First-principles data

Fe₄YGe₂, (100) thin film, about 7 Å thick, with Si for the outermost Ge by r2SCAN meta-GGA => net moment 1.20 μB per atom
ordered Al₀.₄Ga₀.₆P₀.₄As₀.₆ [Cm] by r2SCAN meta-GGA (remark: doubtful: two programs disagree under PBEsol) => mean electron mass 0.34 electron masses
MgZn7SSe7 [Cm], Cu substituting for Zn (site 5 of 5), 7.14% Cu by r2SCAN+rVV10 (remark: doubtful: the moment doesn't fit the electron count, so bands are partly filled on this k-mesh) => net spin moment of the cell 0.820 μB, largest spin moment on one atom 0.295 μB
tetragonal lead titanate by WC (remark: doubtful: it relaxed to a cell whose proportions differ from the given one's by over 8%) => elastic constant C44 62.26 GPa, Poisson's ratio (Hill average) 0.261, longitudinal speed of sound in a polycrystal 4.847 km/s, transverse speed of sound in a polycrystal 2.755 km/s, elastic Debye temperature 393.6 K [experimental value: C44 65 GPa (perovskite, 300 K, Brillouin scattering), Poisson's ratio 0.2 (tetragonal perovskite), Debye temperature 337 K (polycrystal, calorimetric, specific heat)]
AgCd2AlSe4 [I-42m], (100) surface, 12.0 Å film by DFT-LDA (remark: doubtful: it includes the strain energy of another functional's geometry) => surface energy 0.67 J/m²
Ti₂ZrHf₆ [P6/mmm] by MACE-MPA-0 (machine-learned potential) => energy of formation 0.05 eV per atom
L21 InAu₂Zr, neutral Au_{Zr}, 32-atom cell by GGA-PBEsol => density of states within about 0.4 eV of the Fermi level 0.377 states/eV per atom
Ba2Mg6Ga3 [P31m], Si substituting for Ga, 1 in 9 by PET-OMat-S (machine-learned potential) => substitution energy -0.03 eV
Mo₄V [C2/m], (001)-oriented surface, 5.3 Å film by r2SCAN+SOC => calculated band gap 0.00 eV
ordered Mg₀.₄Cd₀.₆Se [I4̄m2], As_{Se} (site 1 of 3), 1 in 25 by r2SCAN meta-GGA => substitution energy 2.46 eV
Mg2C3 [C2/m], (010) surface, 9.3 Å film by DFT-LDA => calculated band gap 1.62 eV
Pt3PdNi7 [P1], neutral Ni-on-Pt antisite (site 1 of 3), 33-atom cell by r2SCAN meta-GGA => mean outward shift of the defect site's first shell of neighbours -0.046 Å, largest shift of a host atom 0.082 Å
ordered Cd₀.₄Zn₀.₆Te₀.₄Se₀.₆ [Cm] by r2SCAN meta-GGA => volume 27.4 Å³ per atom
Ta3Al2 [P4/mbm] by vdW-DF3-opt2 => density of states within about 0.2 eV of the Fermi level 0.324 states/eV per atom
ordered YOBr₀.₅I₀.₅ [P4mm], 2D sheet, 2 layers by rVV10 => hole mass (harmonic mean over directions) 0.503 m_e
Cu₄Ni₅ [I4/mmm], (001)-oriented surface, 5.2 Å film by PBEsol+DMFT => calculated band gap 0.00 eV
AgNCO [P2₁/m], Se_{N}, 1 in 12 by r2SCAN+D3(BJ) => lattice constant a 3.332 Å, lattice constant b 6.436 Å, lattice constant c 5.535 Å, mean distance from the doped site to its nearest neighbour 1.738 Å, change in volume per atom 4.542 %
Sc₂SiSe [R3̄m] by vdW-DF3-opt1 => calculated band gap 0.00 eV
ordered Sn₀.₂₅Ge₀.₇₅ [Pmm2] by r2SCAN+SOC => density of states within about 0.2 eV of the Fermi level 0.032 states/eV per atom
Ni₂MnW [I4/mmm], (100)-oriented surface, 5.3 Å film by r2SCAN meta-GGA => net moment 0.76 μB per atom
NiBiF₆ [R3̄], Zn_{Ni}, 1 in 4 by GGA-PBEsol => substitution energy -1.44 eV
Pd2B [Pnnm], Ge substituting for Pd, 1 in 16 by r2SCAN meta-GGA => density of states within about 0.4 eV of the Fermi level 0.246 states/eV per atom
Ca4N2BrI [R-3m] by GGA-PBEsol => volume 20.9 Å³ per atom
zinc-blende BP [F-43m], (110) surface, 19.2 Å film by r2SCAN meta-GGA => mean distance to the nearest neighbour 1.945 Å, distance between the film's outermost nuclei 17.90 Å, shortest distance between two atoms 1.889 Å